Simulation summary

Task: estimate the DFT-r2SCAN result for Li3La3SnSi2 (space group P-62m).
Answer: density 4.58 g/cc, E_hull (compound itself excluded from the hull) -10 meV per atom, cohesive energy E_c 3.92 eV/atom and DOS at the Fermi level 0.10 per eV per atom

Task: estimate the DFT-r2SCAN result for PrSF (space group P4/nmm) (remark: 4f moments left out).
Answer: net spin moment 0.00 μB per atom

Q: What does DFT-r2SCAN give for MgRhPdSb (space group F-43m) (spin polarisation off)?
A: The density is 9.03 g/cc, the cohesive energy E_c is 3.97 eV/atom and the DOS at the Fermi level is 0.60 per eV per atom.

Q: What does DFT-PBE give for Ti3O3(BO3) (space group P63/m)?
A: The density is 3.81 g/cc, the E_hull (compound itself excluded from the hull) is 113 meV per atom, the cohesive energy E_c is 6.78 eV/atom and the DOS at the Fermi level is 0.48 per eV per atom.

Q: What does DFT-PBE give for Ag2Ba9S8 (space group R-3m)?
A: The atomic volume is 33.0 Å³ per atom.

Task: estimate the DFT-PBE result for ZrTi2Nb6 (space group P-3m1).
Answer: heat of formation 0.03 eV/atom

Q: What does DFT-PBE give for Lu2IrPt (space group Fm-3m)?
A: The compression modulus is 134 GPa.

Task: estimate the DFT-HSE06 result for calcium dioxide (CaO2) (space group Immm).
Answer: theoretical band-gap energy 4.13 eV

As measured, Be2SiO4 (R-3) has a formation enthalpy of -2117 kJ/mol, or -3.134 eV/atom (298 K, NIST-JANAF thermochemical tables).
Q: What does DFT-PBE give for beryllium orthosilicate (Be2SiO4) (space group I-4)?
A: The heat of formation is -2.65 eV/atom.

Task: estimate the DFT-r2SCAN result for YZrO2N (space group C2/c).
Answer: heat of formation -3.10 eV/atom

Task: estimate the DFT-r2SCAN result for Mn2NBr (space group R-3m).
Answer: density 5.63 g/cc and cohesive energy E_c 3.76 eV/atom

Q: What does r2SCAN+rVV10 give for HgFe2Se4 (space group Fd-3m)?
A: The net spin moment is 0.00 μB per atom.

Task: estimate the DFT-r2SCAN result for CaRu2B2 (space group P2/m).
Answer: net spin moment 0.00 μB per atom

Q: What does DFT-HSE06 give for Tl4(CO3)F2 (space group Cm)?
A: The theoretical band-gap energy is 3.05 eV.

Task: estimate the r2SCAN+U result for lanthanum chromate(V) (LaCrO4) (space group P21/c) (remark: the magnetic order is undecided).
Answer: net spin moment 0.17 μB per atom

Q: What does DFT-r2SCAN give for Gd2AlGe2 (space group Immm)?
A: The net spin moment is 2.95 μB per atom.